Simulation summary

compound; space group; case; method; remark; result; observed
Ba3Sc4O9; R-3, rhombohedral; -; AM05; doubtful: it includes the strain energy of another functional's geometry; energy of formation -3.4 eV/atom; -
La3LuO6; P3m1; -; hybrid DFT (HSE06); -; calculated band gap 5.4 eV; -
Hf2WPd; P4/mmm; -; PBEsol+DMFT; -; "largest lasting moment of a d shell in the paramagnet 0.016 μB; largest instantaneous moment of a d shell 0.792 μB; mass enhancement of the quasiparticles 1.004"; -
epsilon-indium(II) selenide; -; +2.4% biaxial strain parallel to (0001), zero out-of-plane strain; r²SCAN+D3(BJ); -; calculated band gap 0.5 eV; unstrained InSe (P-6m2): band gap = 1.31 eV (4 K, near-band-edge photoluminescence peak)
Heusler Co2MnGa; -; under uniaxial strain of +4.5% in the [111] direction; DFT (r2SCAN); -; net moment 1.1 μB/atom; unstrained Co2MnGa (L21 full Heusler (Cu2MnAl type), Fm-3m): saturation moment per atom = 1.012 μB (magnetometry)
SrIn2PbCl6; R3, rhombohedral; cell parameters taken from CaIn2PbCl6; DFT (r2SCAN); -; static permittivity 17; -
Pb2Ge2STe3; R3m; +3.6% biaxial strain in the (0001) plane; DFT (LDA); -; calculated smallest direct gap 0.421 eV; -
ZnGa2S2Te2; P1, triclinic; -; DFT (PBEsol); -; static permittivity 12; -
ZrInZn2; I-4m2, tetragonal; -; HISS; without LO-TO splitting; top optical phonon 191 cm-1; -
CaIn2O4 (calcium indium oxide); Cmcm, orthorhombic; +1.5% biaxial strain parallel to (100), zero out-of-plane strain; rev-vdW-DF2; -; calculated smallest direct gap 1.703 eV; unstrained CaIn2O4 (orthorhombic, Pnma): band gap = 3.88 eV (powder, diffuse reflectance)
CdBe5S5Se; P3m1, trigonal; -; PET-OMAD-S (machine-learned potential); -; bulk modulus 81 GPa; -
MgY3GaSi; I4/mmm, tetragonal; -; DFT (PBEsol); -; "longitudinal speed of sound in a polycrystal 4.415 km/s; transverse speed of sound in a polycrystal 2.212 km/s; elastic Debye temperature 260.2 K"; -
anti-ReO3 tricopper nitride; -; ε_biax = +2.4% in the (110) plane; HISS; -; calculated band gap 1.2 eV; unstrained Cu3N (Pm-3m): band gap = 1.75 eV
Li6AsBi; P-6m2; -; HSE12s; -; volume 18 Å³/atom; -
paramontroseite VO2; Pnma; +2.4% biaxial strain in the (010) plane; DFT (PBEsol); -; calculated band gap 0.0 eV; unstrained VO2 (P21/c): band gap = 0.6 eV (298 K)
VNb; Imma, orthorhombic; -; DFT (PBEsol); -; density of states within about 0.4 eV of the Fermi level 1.544 states/eV per atom; -
In2B4As3N3; P3m1, trigonal; -; DFT (LDA); -; density of states within about 0.4 eV of the Fermi level 0.136 states/eV per atom; -
WOBr3 (tungsten(V) oxytribromide); C2/m, monoclinic; under uniaxial strain of +2% in the [100] direction; r²SCAN+rVV10; -; longest distance from Br to its first shell of neighbours 2.642 Å; -
ordered Mg0.5Zn0.5S0.5Se0.5; Pmm2, orthorhombic; under 0.5 GPa pressure; DFT (r2SCAN); -; calculated smallest direct gap 2.682 eV; -
Y5Pb2O12; C2/m, monoclinic; -; DFT (r2SCAN); -; energy of formation -2.8 eV/atom; -
SnCl4; C2/c; at 3 GPa; r²SCAN+D3(BJ); -; lowest optical phonon at the zone centre (negative if imaginary) 50.47 cm⁻¹; -
IrIn2; I4/mcm, tetragonal; -; PET-OMat-S (machine-learned potential); -; lowest optical phonon at the zone centre (negative if imaginary) 66.71 cm⁻¹; -
P3O4Br; P4/mmm, tetragonal; -; LAK; -; "reflectance at 589 nm 33.99 %; refractive index at 589 nm 3.489; extinction coefficient at 589 nm 0.996; refractive index at 193 nm 1.983; extinction coefficient at 193 nm 1.911"; -
Ga6NP5; Pmm2, orthorhombic; -; PET-OMat-S (machine-learned potential); -; volume 19 Å³/atom; -